Calculated properties

Cd5 S3 Te2 [I4̄m2], -0.75% uniaxial strain parallel to [001] by PBEsol -> lowest zone-centre optic mode frequency (negative when imaginary) 27.11 cm-1
Ba3 O7 Sn2 [Cmmm], (001)-plane biaxial strain: +1% by r²SCAN (remark: doubtful: two programs disagree under PBEsol) -> b-axis length 22.45 Å
Cu₂MgSnS₄ (copper magnesium tin sulfide) [I4̄2m] by r²SCAN (remark: doubtful) -> static dielectric constant 10.0
TiSiO₄ (titanium orthosilicate) [I4̄], under biaxial strain of +2% in the (001) plane, other dimensions fixed by HSE06 -> theoretical Eg^dir 5.802 eV
K2CdSnS4 [I-4], at 2 GPa by r²SCAN -> theoretical VBM–CBM gap 2.36 eV [observed: K2CdSnS4 (monoclinic) at ambient pressure: band gap 2.2 eV]
PbGe3 [I-42d] by LDA -> V/N 26.5 Å3/atom
Cd3 Mg3 Sn2 Zn4 [I4/mmm] by PET-OMAD-S (machine-learned potential) (remark: doubtful: the cell and its end members may not have kept one structure) -> alloy formation enthalpy from the P4/mmm parent compounds Mg₃Zn₂Sn and Cd₃Zn₂Sn -16.33 meV/atom
fcc copper, +1% uniaxial strain parallel to [110] by PBEsol -> ρ(300 K) 1.7 μΩ-cm [observed: unstrained Cu (fcc, Fm-3m): resistivity 1.72 μΩ cm (293 K)]
B3 K1 S5 [P1] by DD-PBE0 -> theoretical Eg^dir 4.417 eV
cubic titanium trialuminide, (001)-plane biaxial strain: +0.5% by mBEEF -> D(E) averaged from about 0.2 eV below to about 0.2 eV above EF 0.550 states/eV per atom, average electron speed at the Fermi level 5.364 10⁵ m/s, total energy per atom referenced to zero strain 3.298 meV/atom, half-trace of the in-plane stress tensor (compression negative) 1.595 GPa
ZrGeO₄ (zirconium orthogermanate) [Cmmm], (001)-plane biaxial strain: +0.75% by PBEsol (remark: without LO-TO splitting) -> ω_max(Γ) 767 cm-1 [observed: unstrained ZrGeO4 (I41/a): highest zone-centre phonon 802 cm⁻¹ (powder, Raman spectroscopy)]
F6 Hf1 Mn1 [P1̄] by r²SCAN -> formation enthalpy -3.64 eV/atom
Ge3 Si6 Sn1 [I4̄m2] by GFN1-xTB (tight binding) -> V/N 23.5 Å3/atom
O6 P2 Ra1 [P3̄1m], lattice parameters set to RaAs₂O₆ values by TASK -> theoretical Eg^dir 5.578 eV
AlB₂ (aluminium diboride) [P6/mmm] by vdW-DF3-opt1 -> V/N 8.5 Å3/atom
NaGeAs [P63mc] by v2-sregTM -> electron effective mass 0.26 m_e